HSE06 predicts that orthorhombic ordered Ge0.5Si0.5O2 [Cmmm, orthorhombic] (under uniaxial strain of +1% in the [010] direction) has a calculated band gap of 4.58 eV.
HSE06@PBE gives monoclinic PbCdTe2 [Cm, monoclinic] a calculated band gap of 1.04 eV.
PBEsol predicts that an atomically thin sheet of Bi2S3 has a calculated band gap of 1.00 eV.
PBEsol gives Ga3AsBi2 [Imm2] a calculated band gap of 0.00 eV.
vdW-DF-C09 predicts that hexagonal ordered InGa0.5Al0.5O3 [P-6m2, hexagonal] ((11-20) biaxial strain, ε = -1.5%) has a calculated band gap of 1.57 eV.
PBE0@PBE gives trigonal Cd2Ga2O5 [P-3m1, trigonal] (2 GPa) a calculated band gap of 2.68 eV.
GW (G₀W₀@PBE) gives trigonal ordered WSe1.5Te0.5 [P3m1, trigonal] a calculated band gap of 1.21 eV.
HSEsol predicts that GaAl3B2As6 [Cm] (-1.5% biaxial strain in the (001) plane) has a calculated band gap of 1.02 eV.
GW (G₀W₀@PBE) gives trigonal CdZn2SSe2 [P3m1, trigonal] a calculated band gap of 1.95 eV.
LDA gives C54 TiGe2 [Fddd] (+4.5% shear strain between [001] and [010]) a calculated band gap of 0.00 eV. Experimentally, unstrained TiGe2 (Fddd) has a band gap of 0 eV (metallic, no gap).
HSE06@PBE predicts that tetragonal ordered Sn0.5Si0.5O2 [I41md, tetragonal] has a calculated band gap of 4.56 eV.
SCAN gives monoclinic ZrGeSiO6 [P2, monoclinic] a calculated band gap of 5.03 eV.
LDA gives HfSnO4 [P-4m2] (on the lattice of HfTiO4) a calculated band gap of 2.27 eV.
PBE predicts that α-SnO ((001) biaxial strain, ε = +0.5%) (remark: doubtful: the gap is so narrow that the bands may be crossed or inverted) has a calculated band gap of 0.07 eV. In experiments on unstrained SnO (P4/nmm), the band gap is 0.7 eV.
HSE06 gives trigonal S [P3121, trigonal] a calculated band gap of 2.73 eV. As measured, S (native sulfur, Fddd) has a band gap of 2.6 eV (approximate).
GW (G₀W₀@PBE) predicts that tetragonal ordered MgS0.5Se0.5 [P-4m2, tetragonal] (under uniaxial strain of +1.6% in the [001] direction) has a calculated band gap of 4.24 eV.